DFT (PBE) gives MgZnSe2 [P3m1] a calculated bandgap energy of 1.58 eV.
LAK gives tetragonal Ag1 Ba1 Ni1 P2 [I-4m2] an electronic DOS in a window of about ±0.2 eV centered on the Fermi energy of 0.601 states/eV per atom.
Measurements on CdF2 (Fm-3m) find a smallest direct gap of 8.4 eV. DFT (PBE) predicts that fluorite CdF2 [Fm-3m] has a calculated lowest direct band-gap energy E_dir of 3.487 eV.
DFT (PBE) predicts that rhombohedral Cd1 Pb1 Sn1 Te4 [R3m] (-4.5% uniaxial strain along [0001]) has an electronic DOS in a window of about ±0.2 eV centered on the Fermi energy of 0.543 states/eV per atom.
r2SCAN meta-GGA predicts that FeCoPtNi [Pmmm] has an electronic DOS in a window of about ±0.2 eV centered on the Fermi energy of 0.470 states/eV per atom, a mean Fermi velocity ⟨vF⟩ of 4.925 10⁵ m/s, a spin polarisation of the electronic states near the Fermi level of -39.55 % and a maximum spin magnetic moment on a single atom of 3.130 Bohr magnetons.
In experiments on ZnS (sphalerite, F-43m), the band gap is 3.6 eV. PBE0 predicts that 10H-ZnS [P63mc] has a calculated bandgap energy of 3.92 eV.
rev-vdW-DF2 predicts that cubic calcium hafnate has a calculated bandgap energy of 3.74 eV.
DFT (PBEsol) predicts that orthorhombic potassium niobate (-2.25% biaxial strain in the (100) plane, other dimensions held) has a strain energy of 15.26 meV/atom and an average in-plane stress (σxx + σyy)/2 (tensile > 0) of -8.698 GPa.
DFT-LDA gives Si2CGe [I-42d] (-1% biaxial strain in the (001) plane) a strain energy of 2.329 meV/atom and an average in-plane stress (σxx + σyy)/2 (tensile > 0) of -2.623 GPa.
DFT (PBEsol) gives Zn2SnGeO6 [R3] (-1.5% uniaxial strain along [0001]) an effective mass of electrons of 0.20 m₀.
DFT (PBE) predicts that orthorhombic Al2 Co1 Cu1 [Cmme] has an a-axis lattice constant of 5.020 Å, a unit-cell edge length b of 7.906 Å, a c-axis lattice parameter of 5.042 Å, a calculated density of 5.857 g/cm3, a mean nearest-neighbour distance of 2.504 Å and a shortest center-to-vertex distance in the Co coordination polyhedron of 2.501 Å.
Experimentally, ZnO (F-43m) has a band gap of 3.27 eV (zinc blende). GW (G0W0@PBE) predicts that B3 zinc oxide has a calculated lowest direct band-gap energy E_dir of 1.722 eV.
Stillinger-Weber (force field) predicts that trigonal ordered CdS₀.₅Te₀.₅ [P3m1] (+1.5% biaxial strain in the (0001) plane) has a volume of 29.7 Å³ per atom.
As measured, unstrained In2Ge2O7 (C2/m) has a band gap of 4.43 eV. HSE06@PBE predicts that In2Ge2O7 [Fd-3m] (+2.4% uniaxial strain along [111], other dimensions held) has a calculated lowest direct band-gap energy E_dir of 2.484 eV.
MEAM (force field) gives rhombohedral Fe4 Ni1 [R-3m] an elastic modulus C44 of 41.78 GPa, a Poisson's ratio (Voigt–Reuss–Hill average) of 0.365, a polycrystalline longitudinal sound velocity of 5.515 km/s, an isotropic aggregate VS of 2.540 km/s and a Debye temperature derived from elastic moduli of 375.8 K.
MS2 gives Sn2Sb2Te5 [P-1] (P-1 order with 50% unlike pairs) a calculated bandgap energy of 0.00 eV.